Simulation summary

Q: What does DFT (PBEsol) give for RhVTa2 in P4/mmm, no. 123?
A: The density of states within about 0.2 eV of the Fermi level is 0.852 states/eV per atom, the mean Fermi velocity is 3.369 10⁵ m/s, the shear modulus (Hill average) is 67.37 GPa, the Young's modulus (Hill average) is 184.4 GPa, the elastic constant C11 is 294.4 GPa and the elastic constant C12 is 221.9 GPa.

Q: What does CAM-B3LYP give for 3R-InAgO2?
A: The calculated band gap is 4.67 eV.
As measured, it has a band gap of 2.1 eV (3-layer polytype, powder, diffuse reflectance).

Task: estimate the mBJ result for ordered Cd0.4Hg0.6S0.2Te0.8 in Cm, no. 8.
Answer: mean electron mass 0.07 electron masses

Q: What does DFT-LDA give for Au2Si in Cmcm?
A: The density of states within about 0.2 eV of the Fermi level is 0.206 states/eV per atom.

Q: What does HSE06 hybrid DFT give for SnZnS2 in R3m (+1.5% biaxial strain in the (0001) plane, other dimensions held)?
A: The calculated smallest direct gap is 1.718 eV.

Q: What does r2SCAN meta-GGA give for Ba2Zn2BiSbF2 in P4mm?
A: The density is 6.519 g/cm³, the mean distance to the nearest neighbour is 2.716 Å, the lattice constant a is 4.494 Å, the lattice constant c is 9.764 Å and the mean distance from the Bi site to its 4 nearest neighbours is 2.814 Å.

Task: estimate the vdW-DF3-opt2 result for Sc3Br2ClI6 in Cm, no. 8.
Answer: volume 41.2 Å³ per atom

Task: estimate the CHGNet 0.3.0 (machine-learned potential) result for CoMn2Ge in F-43m, no. 216 (+0.75% axial strain in the [001] direction).
Answer: energy relative to the unstrained cell 0.016 meV/atom and uniaxial stress, positive in tension 0.060 GPa

Q: What does DFT-LDA give for In2GaAsBi2 in I-4m2, no. 119 (constrained to the In2GaAsSb2 lattice)?
A: The lowest optical phonon at the zone centre (negative if imaginary) is 21.08 cm⁻¹.

Task: estimate the DFT (PBEsol) result for VLiTe2 in P63/mmc, no. 194.
Answer: hole mass (harmonic mean over directions) 1.543 m_e, shear modulus (Hill average) 35.09 GPa, Young's modulus (Hill average) 86.43 GPa, elastic constant C11 112.3 GPa and elastic constant C12 30.89 GPa

Q: What does MACE-MPA-0 (machine-learned potential) give for PtPN in P213?
A: The bulk modulus is 133 GPa.

Q: What does HSE06 hybrid DFT give for MgHgTe2 in P-4m2?
A: The calculated band gap is 1.36 eV.

Task: estimate the r2SCAN meta-GGA result for IrYH6 in R-3m, no. 166 (remark: without LO-TO splitting).
Answer: top optical phonon 2219 cm⁻¹

Q: What does r²SCAN+D3(BJ) give for MnYSi in P4/nmm, no. 129?
A: The lowest optical phonon at the zone centre (negative if imaginary) is 139.1 cm⁻¹.

Task: estimate the DFT (PBEsol) result for Ga2InSc6S3 in C2/m, no. 12.
Answer: volume 19.1 Å³ per atom

Q: What does SevenNet-l3i5 (machine-learned potential) give for Ba2Sb2O7 in Imma, no. 74?
A: The lowest optical phonon at the zone centre (negative if imaginary) is 37.13 cm⁻¹.

Q: What does PET-OMAD-S+D3(BJ) (machine-learned potential) give for CuF3 in R-3c, no. 167 ((10-10) plane strained biaxially by +2.4%, remaining dimensions unchanged)?
A: The energy relative to the unstrained cell is 5.586 meV/atom and the mean in-plane stress, positive in tension is 3.040 GPa.

Q: What does MACE-MPA-0 (machine-learned potential) give for full-Heusler SnPd2Lu (+1.5% [001]/[110] shear strain)?
A: The lowest optical phonon at the zone centre (negative if imaginary) is 71.80 cm⁻¹.

Task: estimate the DFT (PBEsol) result for SrSiTeO6 in P-6c2, no. 188.
Answer: bulk modulus 116 GPa

Q: What does DFT (PBEsol) give for FeCo2 in C2/c, no. 15 (-1.2% axial strain in the [010] direction)?
A: The volume is 10.7 Å³ per atom.

Task: estimate the rMS-RPBEl result for Cu4CaP2 in R-3m, no. 166 (remark: doubtful: it includes the strain energy of another functional's geometry).
Answer: energy of formation -0.39 eV per atom

Q: What does MS0 give for FeF4 in Cmmm, no. 65 (remark: not the ground state)?
A: The calculated band gap is 1.20 eV.

Q: What does DFT (PBEsol) give for cubic perovskite SrSiO3?
A: The lowest optical phonon at the zone centre (negative if imaginary) is 245.8 cm⁻¹, the mean lattice thermal conductivity at 300 K is 17.12 W/(m K) and the mean lattice thermal conductivity at 300 K with a single isotope of each element is 17.21 W/(m K).

Task: estimate the r2SCAN meta-GGA result for ordered Na0.75Li1.25S in Pm, no. 6 (remark: doubtful: the cell and its end members may not have kept one structure).
Answer: energy of mixing from Li2S and Na2S in the Pnma structure 28.32 meV/atom

Q: What does PBEsol+DMFT give for baddeleyite-type TiO2 (ε_biax = +3% in the (001) plane)?
A: The largest lasting moment of a d shell in the paramagnet is 0.027 μB and the largest instantaneous moment of a d shell is 1.161 μB.

Q: What does DFT (PBEsol) give for RhW in Pmma, no. 51?
A: The resistivity at 300 K is 11.0 μΩ cm.

Task: estimate the vdW-DF result for YZrZnCd in I4/mmm.
Answer: volume 23.0 Å³ per atom

Task: estimate the r²SCAN+rVV10 result for CoAsO4 in C2/m, no. 12 (ε_biax = +2.4% in the (100) plane).
Answer: volume 10.5 Å³ per atom

Q: What does r2SCAN meta-GGA give for ordered BeHg2Te0.5Se2.5 in Cm, no. 8 (ε_biax = -1.5% in the (001) plane)?
A: The lowest optical phonon at the zone centre (negative if imaginary) is 24.33 cm⁻¹.

Task: estimate the PET-OMat-S (machine-learned potential) result for ordered Ti2Mo0.5W0.5Al3 in C2/m, no. 12 (-0.8% axial strain in the [010] direction).
Answer: lowest optical phonon at the zone centre (negative if imaginary) 115.3 cm⁻¹

Task: estimate the DFT (PBEsol) result for Cu2SiSTeSe in P21, no. 4.
Answer: bulk modulus 74 GPa

Task: estimate the PET-MAD-S 1.6 (machine-learned potential) result for VGaO4 in I-4, no. 82 (pressurized to 4 GPa).
Answer: lowest optical phonon at the zone centre (negative if imaginary) 147.0 cm⁻¹